First-principles data

When a sheet of ZrP2O6F2 is calculated with r2SCAN, the ionization potential is 8.30 eV. We ran r2SCAN on the orthorhombic Na₃BrI₂(100) surface (Immm) (11.0 Å slab) and found that its ionization potential is 5.90 eV. We ran BLYP on a neutral vacancy on the sulfur sublattice (next to 1 In and 2 Sc) in a sheet of scandium indium sulfide (ScInS₃) (20-site supercell) (remark: doubtful) and found that its ionization potential is 5.92 eV. We ran r2SCAN on the (001) face of monoclinic strontium vanadium nitride (Sr₂VN₃) (C2/c) (12.2 Å slab) and found that its ionization potential is 3.95 eV. When a two-dimensional crystal of monoclinic titanium bromide (TiBr₂) (C2/m) (4-layer stack) is calculated with rVV10, the ionization potential is 4.46 eV. When the monoclinic SrGeN₂(001) surface (P2₁/c) (7.9 Å slab) is calculated with HSE06, the ionization potential is 3.82 eV. In the lab, ZrS2 (P-3m1) shows an ionisation energy of 6.9 eV (single crystal, (001) face, photoemission threshold). When a two-dimensional crystal of rhombohedral zirconium sulfide (ZrS₂) (R3̄m) (3-layer stack) is calculated with HISS, the ionization potential is 7.51 eV. When the monoclinic SrTlO₂Br(010) surface (P2₁/m) (8.7 Å slab) is calculated with PBEsol, the ionization potential is 5.54 eV. When the rhombohedral Ga₃AlP₂Sb₂(112̄0) surface (R3m) (10.2 Å slab) is calculated with PBEsol, the ionization potential is 4.83 eV. We ran HISS on the tetragonal Si₃Ge₂Sn(100) surface (I4̄m2) (H-terminated 4.0 Å slab) and found that its ionization potential is 5.20 eV. We ran r2SCAN on the monoclinic RhAsP(100) surface (P2₁) (16.2 Å slab) and found that its ionization potential is 5.29 eV. When the (112̄0) face of rhombohedral cesium bromide (CsBr₃) (R3̄m) (9.6 Å slab) is calculated with HISS+SOC, the ionization potential is 7.29 eV. When the trigonal CaSnTeO₆(112̄0) surface (P312) (5.3 Å slab) is calculated with r²SCAN+D3(BJ)-ATM, the ionization potential is 7.27 eV. When the (112̄0) face of rhombohedral potassium rhodium fluoride (KRhF₆) (R3̄m) (11.3 Å slab) is calculated with r2SCAN (remark: doubtful: the smearing may have much effect on the result), the ionization potential is 8.23 eV. We ran HSE06 on the (110) surface of Rb2PdF3Br (Amm2) (5.4 Å film) (remark: doubtful: the cells may differ in a second way, such as a distortion that only some of them made, so their differences needn't come from the stated change) and found that its ionization potential is 6.04 eV. When the (010) face of triclinic vanadium titanium oxide (V₂Ti₂O₇) (P1̄) (15.0 Å slab) is calculated with r2SCAN, the ionization potential is 5.54 eV. We ran PBEsol+U on the (010) surface of Cu2SiSe3 (Cc) (11.6 Å film) and found that its ionization potential is 5.43 eV. When a sheet of CoSbS3 (C2/m) (1 layer) is calculated with r2SCAN, the ionization potential is 5.21 eV. We ran HISS+SOC on the (100) face of orthorhombic rubidium sodium gold oxide (RbNa₂AuO₂) (Pnnm) (11.2 Å slab) and found that its ionization potential is 4.42 eV. When the (010) surface of HgGa2Se2 (C2/m) (9.3 Å film) is calculated with HSE06, the ionization potential is 5.22 eV. When a two-dimensional crystal of orthorhombic Hf₂SSe₃ (Pmn2₁) (1L nanosheet) is calculated with HSE06+D3, the ionization potential is 6.21 eV. When the (100) face of tetragonal strontium telluride (SrTe₂) (I4/mcm) (6.9 Å slab) is calculated with mBEEF, the ionization potential is 5.65 eV. We ran r2SCAN on the orthorhombic Pb₂SnSSe₂(100) surface (Imm2) (8.4 Å slab) and found that its ionization potential is 4.56 eV. We ran v2-sregTM on the trigonal GaAl₃N₃As(112̄0) surface (P3m1) (8.2 Å slab) and found that its ionization potential is 4.32 eV.